Computed values

With r²SCAN+rVV10, we obtain for InAl$_{3}$NSb$_{3}$ (R3m, No. 160) a V/N of 25.4 Å³/atom.
With r²SCAN+D3(BJ), we obtain for ZrMoS$_{3}$Te (P3m1, No. 156) a V/N of 21.3 Å³/atom.
With PBEsol, we obtain for the rubidium thallium tantalum oxide RbTl$_{2}$TaO$_{4}$ (Cm, No. 8) a V/N of 21.8 Å³/atom.
Calculations on β-NbNO (+1% (010) biaxial strain) with r²SCAN+D3(BJ) yield a V/N of 10.8 Å³/atom. As measured, unstrained NbNO (P21/c) has a volume of 10.65 Å³/atom (diffraction).
Calculations on the manganese nickel sulfide MnNi$_{3}$S$_{4}$ (P$\bar{4}$3m, No. 215) with MACE-MPA-0 (machine-learned potential) yield a V/N of 17.6 Å³/atom.
Calculations on the scandium cobalt aluminum germanide Sc$_{3}$CoAl$_{3}$Ge$_{2}$ (P$\bar{6}$2m, No. 189) with LDA yield a V/N of 15.9 Å³/atom.
Calculations on the barium titanium tin oxide Ba$_{3}$TiSn$_{2}$O$_{9}$ (P$\bar{3}$m1, No. 164) with r2SCAN yield a V/N of 13.6 Å³/atom.
Calculations on the Sr-Al-Sn compound SrAlSn$_{3}$ (I4mm, No. 107) with PBEsol yield a V/N of 28.1 Å³/atom.
With PBEsol, we obtain for ordered ZnS$_{0.5}$Se$_{0.5}$ (P3m1, No. 156) (under uniaxial strain of +1.5% in the [0001] direction) a V/N of 20.9 Å³/atom.
With PET-OMat-S (machine-learned potential), we obtain for the Ni-Bi-In compound NiBiIn$_{4}$ (P4/mmm, No. 123) a V/N of 26.2 Å³/atom.
With PET-OMAD-S (machine-learned potential), we obtain for PdIn (R-3m) a V/N of 17.1 Å³/atom.
Calculations on ordered Zn$_{0.5}$Hg$_{0.5}$Se$_{0.25}$Te$_{0.75}$ (P3m1, No. 156) (-2.4% (10$\bar{1}$0) biaxial strain) with SG4 yield a V/N of 29.1 Å³/atom.
Calculations on ordered CaSe$_{0.5}$Te$_{0.5}$ (P$\bar{6}$m2, No. 187) with rMS-RPBEl yield a V/N of 38.0 Å³/atom.
Calculations on the lanthanum zinc aluminum silicide La$_{6}$Zn$_{4}$AlSi (I4/mmm, No. 139) with PBEsol yield a V/N of 25.1 Å³/atom.
Calculations on the La-Ru-Al compound LaRu$_{2}$Al$_{2}$ (I4/mmm, No. 139) with HSE06 yield a V/N of 19.0 Å³/atom.
Calculations on PtPd2 (Cmcm) (-4.5% uniaxial strain along [001]) with r²SCAN-L yield a V/N of 15.3 Å³/atom.